crystal & symmetry & case & measured & functional & remark & result \\
\hline
americium & I4/mmm & - & - & PBEsol+SOC & - & net spin moment 0.00 Bohr magnetons per atom \\
LiRhSe₂ & R3̄m & - & - & v2-sregTM & doubtful & average electron effective mass 0.64 m_e \\
triiron boride & I4̄2m & (100) plane strained biaxially by -3.6%, remaining dimensions unchanged & - & DFT (PBEsol) & - & electronic DOS in a window of about ±0.4 eV centered on the Fermi energy 1.017 states/eV per atom; spin polarisation near the Fermi level 6.24 %; maximum spin magnetic moment on a single atom 1.592 μ_B; elastic strain energy 44.25 meV atom⁻¹; direction-averaged in-plane stress σip (positive for tension) -23.72 GPa \\
Fe2PdNi9 & P4/mmm & - & - & MACE-MPA-0 (machine-learned potential) & - & elastic modulus C44 125.8 GPa; ν (Hill average) 0.298; vL (polycrystal) 6.056 km s⁻¹; aggregate shear-wave velocity VS 3.247 km s⁻¹; Debye temperature (elastic) 478.3 K \\
AsOF & P2₁ & (010) plane strained biaxially by +1%, remaining dimensions unchanged & - & AK13 & - & hole effective mass (harmonic mean over directions) 2.165 m_e \\
orthorhombic germanium selenide & - & uniaxial strain ε = -0.75% along [010] & - & r2SCAN+rVV10 & - & d_max from Se to its first coordination shell 2.558 Å; average Poisson strain 0.409 % \\
CS14 & R-3m & at 1.5 GPa & - & r2SCAN+D3(BJ) & - & computed electronic band gap 2.54 eV \\
Ag₃Cu₂NiSn₂ & R3m & under 16 GPa & - & DFT-LDA & - & V/N 14.1 Å³/atom \\
Be3HgS4 & P-43m & - & - & DFT (PBEsol) & - & formation energy from the elements -0.77 eV/atom \\
Fe₂Co₂Pd₃ & R3m & - & - & DFT (PBEsol) & without LO-TO splitting & top zone-centre optical mode 272 1/cm \\
Sr₂InBi₅ & I4/mmm & Fmmm input geometry & - & PET-MAD-S 1.6 (machine-learned potential) & - & formation energy from the elements -0.50 eV/atom \\
TaFe₆Ga & P4/mmm & uniaxial strain ε = -1.5% along [001] & - & DFT (PBEsol) & - & V/N 11.9 Å³/atom \\
ordered AlAs₀.₂₅Sb₀.₇₅ & I4̄2m & - & - & vdW-DF-C09 & - & bulk modulus B 58 GPa \\
Ti₂RuSi₂ & P4/mbm & - & - & HSE06 hybrid DFT & - & electronic DOS in a window of about ±0.2 eV centered on the Fermi energy 0.317 states/eV per atom \\
BaSrAu3Ge4As & Pmm2 & - & - & r2SCAN meta-GGA & - & formation energy from the elements -0.48 eV/atom \\
CdGaBiTe & R3m & - & - & DFT (PBEsol) & - & electronic DOS in a window of about ±0.2 eV centered on the Fermi energy 0.042 states/eV per atom \\
ordered Ge₀.₉Sn₀.₁ & I4̄ & -1.6% isotropic strain within the (001) plane & - & PET-MAD-S 1.6 (machine-learned potential) & - & V/N 23.7 Å³/atom \\
LaN2 & Fm-3m & - & - & r2SCAN meta-GGA & - & electronic DOS in a window of about ±0.2 eV centered on the Fermi energy 1.387 states/eV per atom; average Fermi velocity 3.103 10⁵ m/s \\
Ba₂ZrSnO₆ & P4/mmm & - & - & G0W0+BSE & - & refractive index at 589 nm including excitonic effects 2.180 \\
ordered Cu₂Al₀.₅In₀.₅S₃ & Cm & - & - & HLE17 & - & computed electronic band gap 0.00 eV \\
MgCd₂Zn₃S₆ & P3m1 & ordering with P3m1 symmetry, 21% of pairs unlike & - & r2SCAN meta-GGA & - & formation energy from the elements -1.00 eV/atom \\
Bi2RuTiO6 & C2/m & - & - & TPSS & doubtful: it includes the strain energy of another functional's geometry & formation energy from the elements -1.47 eV/atom \\
Ga₂AlN₃ & P3m1 & +1% isotropic strain within the (0001) plane & Ga2AlN3 (alloy, P63mc): band gap = 4.09 eV (film, photoluminescence peak) & GLLB-SC & - & computed electronic band gap 3.92 eV \\
Ga₄BP₅ & R3m & under 9 GPa & - & r2SCAN meta-GGA & - & computed minimum vertical band gap 1.089 eV \\
Mn2Co21B6 & Fm-3m & -1.5% biaxial strain in the (001) plane & - & DFT (PBEsol) & - & V/N 9.2 Å³/atom \\
ordered Hf₀.₂₅Zr₀.₂₅Ti₁.₅Ge & Amm2 & - & - & SCAN & doubtful: it includes the strain energy of another functional's geometry & formation energy from the elements -0.70 eV/atom \\
TiVN₂ & C2/m & - & - & DFT (PBEsol) & - & electronic DOS in a window of about ±0.2 eV centered on the Fermi energy 0.383 states/eV per atom \\
Hf₂Sn & I4/mmm & +3% isotropic strain within the (001) plane & - & r2SCAN meta-GGA & - & length of lattice vector a 3.773 Å; c lattice constant 9.485 Å; density ρ 11.70 g/cm³; average distance from each atom to its closest neighbor 3.090 Å; shortest Sn–neighbor distance in the first coordination shell 3.090 Å; d_max from Sn to its first coordination shell 3.773 Å \\
MnPd3Au4 & Immm & - & - & PBEsol+DMFT & - & maximum PM-phase persistent d-shell moment 4.163 μ_B; maximum instantaneous local moment of a d shell 4.232 μ_B \\
ScGaO3 & C2/c & - & - & SCAN & - & computed minimum vertical band gap 4.165 eV \\
Cd₄HgZnTe₆ & P3m1 & - & - & DFT (PBEsol) & - & formation energy from the elements -0.33 eV/atom \\
C₆H₁₂ & P2₁/c & under 3 GPa & C6H12 (P21/c) at ambient pressure: volume = 8.02 Å³/atom (110 K, diffraction) & PET-OMat-S+D3(BJ) (machine-learned potential) & - & V/N 6.3 Å³/atom \\